Task: estimate the DFT (LDA) result for BClBrI (P21/m) (+1% biaxial strain in the (010) plane, other dimensions held).
Answer: computed minimum direct band gap 3.426 eV

Q: What does DFT-HSE06 give for AuAgK₂Rb₂Sb₂ (Pm)?
A: The computed minimum direct band gap is 1.771 eV.

Q: What does MS0 give for SnCdPbS₃ (P3m1)?
A: The computed minimum direct band gap is 0.742 eV.

Task: estimate the PBEsol+D3(BJ) result for In₅As₃S₃ (Pmm2) ((010) in-plane biaxial strain of +3.6%).
Answer: computed minimum direct band gap 0.203 eV

Q: What does DFT-PBEsol give for SnCd₃Si₂O₈ (C2/m)?
A: The computed minimum direct band gap is 1.724 eV.

Q: What does rev-vdW-DF2 give for SiO₂ (P2₁/c) ((100) in-plane biaxial strain of -2.25%)?
A: The computed minimum direct band gap is 6.294 eV.
Experiment gives unstrained SiO2 (P42/mnm) an optical gap of 8.75 eV (single crystal, 290 K, optical absorption threshold).

Task: estimate the DD-RSH-CAM result for wurtsalt ZnZrN2 (P3m1).
Answer: computed minimum direct band gap 4.132 eV

Q: What does evGW0@r²SCAN give for BiBaSe₂F (P4/nmm)?
A: The computed minimum direct band gap is 0.761 eV.

Q: What does DFT-HSE06 give for Nb₂CdO₆ (C2/m) ((001) in-plane biaxial strain of -1.2%)?
A: The computed minimum direct band gap is 4.842 eV and the median optical excitation energy is 8.985 eV.

Q: What does DFT-HSE06 give for Mo₂InCsO₈ (P-3m1) (under uniaxial strain of +2.4% in the [11-20] direction, other dimensions fixed)?
A: The computed minimum direct band gap is 5.790 eV, the strain energy per atom is 2.385 meV/atom and the applied uniaxial stress (σ > 0 for tension) is 1.825 GPa.

Q: What does DFT (LDA) give for GeSe₂ (I-42d) (4 GPa)?
A: The computed minimum direct band gap is 1.014 eV.
Experimentally, GeSe2 (P21/c) at ambient pressure has a band gap of 2.74 eV (at an unstated temperature).

Q: What does DD-RSH-CAM give for ordered Rb₂Te₀.₅S₀.₅Se₂ (Cm) ((100) in-plane biaxial strain of +0.8%)?
A: The computed minimum direct band gap is 2.341 eV.

Q: What does DFT-HSE06 give for Cu₂O (Fd-3m)?
A: The computed minimum direct band gap is 2.606 eV.
Experimentally, Cu2O (Pn-3m) has a band gap of 2.17 eV (0 K, direct).

Task: estimate the DFT-r2SCAN result for NbAlSr₂O₆ (Fm-3m) (+3.6% uniaxial strain parallel to [111]).
Answer: computed minimum direct band gap 3.341 eV

Q: What does DFT-HSE06 give for In2GaAlN4 (Amm2) (+0.5% uniaxial strain along [100])?
A: The computed minimum direct band gap is 1.887 eV, the median optical excitation energy is 8.054 eV, the strain energy per atom is 0.241 meV/atom and the applied uniaxial stress (σ > 0 for tension) is 1.151 GPa.

Task: estimate the M06-2X result for CS14 (R-3m) (-1.5% biaxial strain in the (0001) plane).
Answer: computed minimum direct band gap 6.123 eV